Calculated properties

C16H11BrO (P21/c, #14) by r2SCAN+D3(BJ) -> volume 10.3 Å³/atom; vs lab value: volume 10.64 Å³/atom (153 K, diffraction)
CuNiSn (P-62m) by MACE-MPA-0 (machine-learned potential) -> volume 15.1 Å³/atom
Al3Co4Cr (P4/mmm, #123) by LDA -> volume 10.9 Å³/atom
AgTa (P4/mmm, #123) by GGA-PBEsol -> volume 16.9 Å³/atom
Co2GaIr2Mn2Si (P-4m2, #115), biaxially strained by -0.75% in the (001) plane by GGA-PBEsol -> volume 12.3 Å³/atom
Ag2B (P63/mmc) by r2SCAN-L -> volume 14.5 Å³/atom
CdO5Zn4 (I4/mmm, #139), biaxially strained by +2% in the (001) plane by MACE-MPA-0 (machine-learned potential) -> volume 11.2 Å³/atom
GaLuOY6 (F-43m, #216) by r²SCAN -> volume 26.2 Å³/atom
Ag7Ni2 (I4/mmm, #139) by PET-OMat-S (machine-learned potential) -> volume 16.1 Å³/atom
Ir3PdSc2Si4 (P-4m2, #115) by GGA-PBEsol -> volume 15.7 Å³/atom
face-centered cubic Rn, initial structure: R-3m by PET-MAD-S 1.6+D3(BJ) (machine-learned potential) -> volume 66.5 Å³/atom
Rh3V (Pm-3m, #221), biaxially strained by +0.8% in the (111) plane by CHGNet 0.3.0 (machine-learned potential) -> volume 14.0 Å³/atom; vs lab value: unstrained Rh3V (Pm-3m): volume 13.66 Å³/atom (diffraction)
GeTi2 (I4/mcm, #140) by MS-B86bl -> volume 16.3 Å³/atom
HgIn4P4Te (R3m, #160) by r2SCANh+SOC -> volume 27.1 Å³/atom
AlBSb2 (R3m), +2.25% biaxial strain in the (10-10) plane by MACE-MPA-0 (machine-learned potential) -> volume 24.4 Å³/atom
CS2 (Pa-3), +1.6% biaxial strain in the (001) plane by rev-vdW-DF2 -> volume 26.4 Å³/atom